PBE run on zinc-blende CSi finished: volume = 10.4 Å³/atom; vs experimental value: volume = 10.35 Å³/atom (diffraction)
PBE run on rock-salt SbY finished: volume = 29.8 Å³/atom; vs experimental value: volume = 29.28 Å³/atom (diffraction)
PBEsol run on MoTi₂ (P3̄m1) finished: volume = 15.7 Å³/atom
r2SCAN run on C₂TaV (P3̄m1) finished: volume = 10.6 Å³/atom
PET-OMat-S (machine-learned potential) run on HfO₄Sn (Cmmm) finished: volume = 12.7 Å³/atom
revPBE run on WC-type NNb (P6̄m2), +1% (112̄0) biaxial strain finished: volume = 11.2 Å³/atom; vs experimental value: unstrained NNb (P-6m2): volume = 10.44 Å³/atom (diffraction)
PBEsol run on AlB₂N₂P (I4̄m2) finished: volume = 9.3 Å³/atom
GFN1-xTB (tight binding) run on cubic AlP finished: volume = 21.5 Å³/atom
r2SCAN run on Al₆Cu (R3̄) finished: volume = 15.3 Å³/atom
vdW-DF2 run on Ca₂ClN (R3̄m) finished: volume = 20.1 Å³/atom
PBEsol run on CdCu₂GeTe₄ (I4̄2m) finished: volume = 28.0 Å³/atom
PET-OMat-S (machine-learned potential) run on AuCuIn (F4̄3m) finished: volume = 20.8 Å³/atom
PBEsol run on CdZnSe2 (P-4m2), -3% uniaxial strain along [001] finished: volume = 25.0 Å³/atom
LAK run on Ba₂O₃Pd (Immm) finished: volume = 18.3 Å³/atom; vs experimental value: volume = 17.39 Å³/atom (diffraction)
PET-OMat-S (machine-learned potential) run on MgO₃Zn₂ (I4/mmm), -1.5% uniaxial strain parallel to [001] finished: volume = 10.0 Å³/atom
GFN1-xTB (tight binding) run on zinc-blende GaAs (F-43m), +3% biaxial strain in the (111) plane finished: volume = 25.1 Å³/atom; vs experimental value: unstrained GaAs (F-43m): volume = 22.59 Å³/atom (diffraction)
PBEsol run on GeC (R-3m), +1% uniaxial strain along [1-100] finished: volume = 12.4 Å³/atom
LDA run on AuF₄K (I4/mcm) finished: volume = 15.6 Å³/atom; vs experimental value: volume = 17.01 Å³/atom (diffraction)
SevenNet-0 (machine-learned potential) run on B2 AlRu, +1.6% (001) biaxial strain finished: volume = 13.8 Å³/atom; vs experimental value: unstrained AlRu (Pm-3m): volume = 13.39 Å³/atom (diffraction)
PET-MAD-S 1.6 (machine-learned potential) run on w-BN (P63mc), at 6 GPa finished: volume = 5.8 Å³/atom; vs experimental value: BN (F-43m) at ambient pressure: volume = 5.91 Å³/atom (diffraction)
PBEsol run on N₂SiZn (P3m1), +2% (101̄0) biaxial strain finished: volume = 10.7 Å³/atom
PBE run on galena (PbS) finished: volume = 27.2 Å³/atom; vs experimental value: volume = 26.15 Å³/atom (diffraction)
PBE run on AlBN₂ (R3m), -3% (112̄0) biaxial strain finished: volume = 8.1 Å³/atom
LDA run on GaInAs2 (P-4m2) finished: volume = 24.7 Å³/atom